DFT results

Formula & Symmetry & System & Theory & Relative coherence contribution to the lattice thermal conductivity at 300 K (BTE, machine-learned potential) [%] & Four-phonon scattering fraction for heat-carrying phonons at 300 K (BTE, MLIP) [%] & Thermal-conductivity-weighted median phonon mean free path at 300 K from the BTE with a machine-learning interatomic potential [nm] & aa component of the lattice thermal conductivity tensor at 300 K (phonon Boltzmann equation, ML interatomic potential) [W/mK] & bb component of the lattice thermal conductivity tensor at 300 K (BTE with MLIP force constants) [W/mK] & κph ∥ c (300 K, BTE, ML potential) [W/mK] & measured \\
\hline
magnesium oxide (MgO) & Fm-3m & temperature: 300 & Boltzmann equation in PET-MAD, on a structure that the potential relaxed and DFT didn't & 0.46 & 10.2 & 34.3 & 53.96 & 53.96 & 53.96 & thermal conductivity 53 W/(m K) (300 K, time-domain thermoreflectance), thermal conductivity 37.7 W/(m K) (298 K) \\
gallium selenide (GaSe) & P63mc & temperature: 300, grain: 20 & Boltzmann equation in PET-MAD, on a structure that the potential relaxed and DFT didn't & 0.00 & 8.0 & 169.5 & 30.16 & 30.16 & 1.28 & GaSe (P-6m2): thermal conductivity 2 W/(m K) (single crystal, along c, 300 K, read from curves of Guseinov & Rasulov 1966); GaSe (phase not stated): thermal conductivity 9 W/(m K) (in the basal plane) \\
MgSe & F-43m & temperature: 300 & Boltzmann equation in PET-MAD, on a structure that the potential relaxed and DFT didn't & 1.02 & 15.4 & 81.5 & 24.73 & 24.73 & 24.73 & - \\
zinc-blende boron phosphide & F-43m & temperature: 300 & Boltzmann equation in PET-MAD, on a structure that the potential relaxed and DFT didn't & 0.22 & 2.1 & 554.3 & 451.84 & 451.84 & 451.84 & thermal conductivity 4.6 W/(cm K) (zincblende) \\
SrSnTeO6 & P312 & temperature: 300 & Boltzmann equation in PET-MAD, on a structure that the potential relaxed and DFT didn't & 2.00 & 5.0 & 45.6 & 10.89 & 10.89 & 4.69 & - \\
indium arsenide (InAs) & P42/mnm & temperature: 300, grain: 20 & Boltzmann equation in PET-MAD, on a structure that the potential relaxed and DFT didn't & 0.72 & 16.5 & 128.4 & 9.01 & 9.01 & 12.02 & InAs (cubic, F-43m): thermal conductivity 0.27 W/(cm K), or 27 W/(m K) (300 K) \\
ordered Hg0.2Cd0.8S & R3m & temperature: 300 & Boltzmann equation in PET-MAD, on a structure that the potential relaxed and DFT didn't & 5.78 & 27.9 & 18.6 & 2.97 & 2.97 & 1.39 & - \\
Ca2MnO3 (calcium manganese oxide) & P-3m1 & temperature: 300 & Boltzmann equation in PET-OMat, on a structure that the potential relaxed and DFT didn't & 5.70 & 12.0 & 9.4 & 7.64 & 7.64 & 5.90 & - \\
germania (GeO2) & P42/mnm & temperature: 300, grain: 20 & Boltzmann equation in PET-MAD, on a structure that the potential relaxed and DFT didn't & 0.69 & 2.8 & 53.6 & 37.14 & 37.14 & 58.27 & GeO2 (P42/mnm): thermal conductivity 52.9 W/(m K) (film, 1100 nm, along c, 300 K, time-domain thermoreflectance) \\
Bi4O7 (bismuth oxide) & P-1 & temperature: 300, grain: 20 & Boltzmann equation in PET-MAD, on a structure that the potential relaxed and DFT didn't & 45.89 & 19.0 & 4.0 & 0.92 & 0.86 & 1.33 & - \\
Sr5Ge2N6 & C2/c & temperature: 300 & Boltzmann equation in PET-MAD, on a structure that the potential relaxed and DFT didn't & 29.00 & 9.0 & 3.4 & 1.44 & 1.32 & 1.33 & - \\
cadmium thiogallate (CdGa2S4) & I-4 & temperature: 300 & Boltzmann equation in PET-MAD, on a structure that the potential relaxed and DFT didn't & 0.85 & 10.1 & 126.9 & 7.28 & 7.28 & 7.37 & - \\
Zn2Sn2As3P & C2 & temperature: 300 & Boltzmann equation in PET-MAD, on a structure that the potential relaxed and DFT didn't & 0.50 & 8.2 & 314.7 & 18.43 & 18.51 & 17.56 & ZnSnP0.5As1.5 (alloy, I-42d): thermal conductivity 2.8 W/(m K) (300 K, flash thermal diffusivity) \\
In2Ga2As3P & C2 & temperature: 300 & Boltzmann equation in PET-MAD, on a structure that the potential relaxed and DFT didn't & 0.40 & 8.8 & 286.7 & 16.66 & 17.06 & 17.59 & - \\
Co2FeO4 & P4122 & temperature: 300, grain: 50 & Boltzmann equation in PET-OMat, on a structure that the potential relaxed and DFT didn't & 1.82 & 3.3 & 188.6 & 24.48 & 24.48 & 28.12 & - \\
HfNF & P21/c & temperature: 300 & Boltzmann equation in PET-OMAD, on a structure that the potential relaxed and DFT didn't & 6.42 & 7.6 & 8.3 & 3.65 & 6.57 & 8.01 & - \\
Ni3Ga4P6O24 & P-1 & temperature: 300, grain: 20 & Boltzmann equation in PET-OMat, on a structure that the potential relaxed and DFT didn't & 23.05 & 11.5 & 14.3 & 2.59 & 2.05 & 1.68 & - \\
Cu2CdGeS4 & Pmn21 & temperature: 300 & Boltzmann equation in PET-MAD, on a structure that the potential relaxed and DFT didn't & 3.00 & 17.0 & 89.5 & 3.93 & 3.14 & 3.89 & - \\
SrZnSnSe4 (strontium zinc tin selenide) & Ama2 & temperature: 300 & Boltzmann equation in PET-MAD, on a structure that the potential relaxed and DFT didn't & 7.41 & 6.5 & 26.1 & 1.23 & 1.43 & 1.86 & - \\
indium(III) telluride (In2Te3) & R3m & temperature: 300 & Boltzmann equation in PET-MAD, on a structure that the potential relaxed and DFT didn't & 5.82 & 12.9 & 16.7 & 1.48 & 1.48 & 0.46 & In2Te3 (α, F-43m): thermal conductivity 1.122 W/(m K) (300 K); In2Te3 (β, F-43m): thermal conductivity 0.695 W/(m K) (300 K) \\
La2ZnO4 (lanthanum zinc oxide) & Pnma & temperature: 300 & Boltzmann equation in PET-MAD, on a structure that the potential relaxed and DFT didn't & 13.37 & 7.4 & 22.0 & 2.82 & 4.18 & 1.97 & - \\
Sr4SbAsO & I4mm & temperature: 300 & Boltzmann equation in PET-MAD, on a structure that the potential relaxed and DFT didn't & 6.63 & 12.1 & 17.1 & 2.10 & 2.10 & 1.27 & - \\
MgTa2O6 & P42/mnm & temperature: 300 & Boltzmann equation in PET-MAD, on a structure that the potential relaxed and DFT didn't & 16.97 & 12.7 & 7.8 & 3.73 & 3.73 & 3.96 & - \\
magnesium silicon nitride (MgSiN2) & Pna21 & temperature: 300 & Boltzmann equation in PET-MAD, on a structure that the potential relaxed and DFT didn't & 0.69 & 2.1 & 179.8 & 46.25 & 49.75 & 49.37 & - \\